Computed values

ordered GeZr<sub>0.5</sub>Ti<sub>0.5</sub>O<sub>3</sub> (I4mm, #107), pressure: 10 GPa by HSE06 -> calculated band gap 2.34 eV
RbLaHf<sub>2</sub>O<sub>6</sub> (P4/mmm, #123) by PBE -> formation energy -3.28 eV/atom
yttrium orthoaluminate (YAlO<sub>3</sub>) (I4/mcm, #140) by PBE (remark: doubtful) -> hole mass (harmonic mean over directions) 0.987 m_e
Sr<sub>2</sub>LaTaO<sub>6</sub> (Pmm2, #25) by SevenNet-l3i5 (machine-learned potential) (remark: without LO-TO splitting) -> highest zone-center phonon 754 cm-1
WMo3Se2Te6 (P3m1), +0.75% uniaxial strain along [0001] by HSE06@PBE -> calculated band gap 0.75 eV
Pb<sub>2</sub>BiTaO<sub>6</sub> (R-3, #148), +2% uniaxial strain parallel to [11-20] by mBJ (remark: doubtful) -> hole mass (harmonic mean over directions) 0.564 m_e
TiVO<sub>4</sub> (Pc, #7), +1.5% uniaxial strain parallel to [001] by PBE -> volume 10.5 Å³/atom
BiSbIBr<sub>5</sub>, isolated sheet, biaxially strained in plane by +1.5% by PBE -> energy relative to the unstrained cell 1.239 meV/atom, mean in-plane stress, positive in tension 0.242 N/m
TaCo<sub>3</sub> (R-3m, #166), pressure: 15 GPa by PBEsol -> volume 11.0 Å³/atom [experimental value: TaCo3 (R-3m) at ambient pressure: volume 12.21 Å³/atom (diffraction)]
BiSbTe<sub>2</sub> (P3m1, #156) by PBE+D3(BJ) -> formation energy -0.15 eV/atom
CuAlTi<sub>2</sub>O<sub>6</sub> (R3, #146), (0001) biaxial strain, ε = -0.75% by PBEsol (remark: doubtful) -> static dielectric constant 27.2
antifluorite potassium selenide by PBEsol0 -> calculated band gap 3.58 eV
GeSi3O8 (C2), -0.8% biaxial strain in the (100) plane by rigid-ion Morse (force field) -> energy relative to the unstrained cell 0.160 meV/atom, mean in-plane stress, positive in tension -0.226 GPa
GeBi4Te7 (P-3m1), -2.25% uniaxial strain along [1-100], other dimensions held by HSE06@PBE -> calculated band gap 0.63 eV [experimental value: unstrained GeBi4Te7 (P-3m1): band gap 0.22 eV (0 K)]
TaNb2N3 (R32) by PBEsol -> volume 10.6 Å³/atom
InSc<sub>5</sub>N<sub>6</sub> (Cm, #8) by rev-vdW-DF2 -> hole mass (harmonic mean over directions) 0.428 m_e
antifluorite Mg2Ge (Fm-3m), at 1 GPa by LDA (remark: doubtful: the gap is so narrow that the bands may be crossed or inverted) -> calculated band gap 0.11 eV [experimental value: Mg2Ge (Fm-3m) at ambient pressure: band gap 0.53 eV (300 K, indirect)]
TiSn<sub>2</sub>S<sub>2</sub>Se<sub>4</sub> (P3m1, #156), -1% uniaxial strain parallel to [11-20] by PBE+D3(BJ) -> volume 22.9 Å³/atom
Ti2NbTa2C5 (C2/m), +2.25% biaxial strain in the (100) plane, other dimensions held by PBE -> density of states within about 0.2 eV of the Fermi level 0.349 states/eV per atom, energy relative to the unstrained cell 21.87 meV/atom, mean in-plane stress, positive in tension 14.30 GPa
MgAg2 (Cmcm), at 8 GPa by WC (remark: doubtful: this method may have relaxed the cell to another structure than the given one) -> volume 16.0 Å³/atom
Sr<sub>2</sub>SnZrS<sub>2</sub>O<sub>4</sub> (I4/m, #87) by AM05 -> volume 17.0 Å³/atom
Li8WO6 (R-3) by LDA (remark: doubtful) -> density of states within about 0.4 eV of the Fermi level 0.447 states/eV per atom
K<sub>3</sub>TaNb<sub>2</sub>O<sub>9</sub> (Cmmm, #65) by HSE06@PBE -> calculated band gap 3.58 eV
K<sub>6</sub>HgTe<sub>4</sub> (P6<sub>3</sub>mc, #186) by PW91 (remark: doubtful: it includes the strain energy of another functional's geometry) -> formation energy -0.94 eV/atom